Simulation summary

tetragonal YNbO₄ [I4₁/a], ε_biax = +2.4% in the (001) plane
functional: PBE0
theoretical band gap: 6.14 eV
lab value: unstrained YNbO4 (C2/c): optical gap = 4.3 eV (luminescence excitation spectrum)

tetragonal Pt₂SSe [P-4m2]
functional: HSE06
remark: doubtful: the k-points may have missed a band edge, or a crossing of bands
theoretical band gap: 1.45 eV

B-Ta2O5 [C2/c], at 3 GPa
functional: HSE06
theoretical band gap: 4.80 eV
lab value: Ta2O5 (phase not stated) at ambient pressure: band gap = 4.2 eV (300 K)

scheelite-type ScVO₄ [I4₁/a]
functional: HSE06
theoretical band gap: 4.12 eV
lab value: ScVO4 (I41/amd): optical gap = 3.49 eV (77 K, lowest band of the luminescence excitation spectrum)

monoclinic Hg₂Ge₂P₃As [C2]
functional: revPBE0
theoretical band gap: 1.13 eV

ScP2 [P6/mmm]
functional: HSE03
theoretical band gap: 0.00 eV

SrZrSO6 [P312]
functional: HSE12s
theoretical band gap: 4.34 eV

Li5AuO2Te [P4/mmm]
functional: HSE06
theoretical band gap: 1.92 eV